DFT results

compound & symmetry & system & method & result & observed \\
\hline
TiWNiAl$_5$ & P2, no. 3 & +3% strain along the [010] axis, no transverse cell relaxation & rSCAN & mean density of states in a window of roughly ±0.2 eV centred on E$_F$ 0.600 states/eV per atom & - \\
KLaZr$_2$O$_6$ & Amm2, no. 38 & - & HSEsol & calculated minimum direct band gap 5.073 eV & - \\
Sr$_2$UNiO$_6$ & Fm$\bar{3}$m, no. 225 & - & PBEsol+SOC & net spin moment 0.20 Bohr magnetons per atom & - \\
NaLaZr2O6 & R3 & -2.25% uniaxial strain along [1-100] & PBEsol & E(ε) − E(0) 4.279 meV atom⁻¹; σ$_{uniaxial}$ (tensile > 0) -4.361 GPa & - \\
HfGeN$_2$O & I4mm, no. 107 & - & r2SCAN & bulk elastic modulus 159 GPa & - \\
Nb$_2$RuPt$_3$Si$_4$ & P$\bar{4}$m2, no. 115 & 15 GPa & MACE-MPA-0 (machine-learned potential) & volume per atom 14.6 Å^3/atom & - \\
L21 FeCo$_2$Ga & - & (001) biaxial strain, ε = -0.8% & r2SCAN & D$_{calc}$ 8.934 g/cm3; mean nearest-neighbour distance 2.450 Å; d$_{min}$(Fe–first shell) 2.450 Å; maximum first-shell bond length around iron 2.450 Å; strain perpendicular to the (001) plane 0.972 % & - \\
CuCdAlSe$_3$ & Cm, no. 8 & - & SG4 & calculated minimum direct band gap 0.240 eV & - \\
Hg$_3$Zn$_4$Te$_7$ & R3m, no. 160 & R3m-type order, 14% pairs of dissimilar atoms & PBEsol & volume per atom 30.8 Å^3/atom & - \\
Ba$_2$LaSbO$_6$ & P4/mmm, no. 123 & - & PBEsol & calculated electronic band gap 0.00 eV & - \\
ZnAg2Mn2O6 & R-3 & - & PBEsol & volume per atom 11.3 Å^3/atom & - \\
RbKNaP & P63mc & - & LDA & elastic-constant Debye temperature T$_D$ 231.0 K & - \\
MoPt$_2$ & Immm, no. 71 & 12 GPa & PBEsol & volume per atom 14.3 Å^3/atom & MoPt2 (Immm) at ambient pressure: volume = 14.77 Å³/atom (diffraction) \\
CrCoPt2 & P4/mmm & +3% biaxial strain in the (001) plane & r2SCAN & net spin moment 1.38 Bohr magnetons per atom & - \\
Mg$_2$Ga$_2$S$_5$ & P$\bar{3}$m1, no. 164 & (0001) biaxial strain, ε = +1% & LDA & calculated electronic band gap 1.05 eV & - \\
CuAg$_6$ & R$\bar{3}$m, no. 166 & 10 GPa & OFR2 & mean density of states in a window of roughly ±0.2 eV centred on E$_F$ 0.277 states/eV per atom & - \\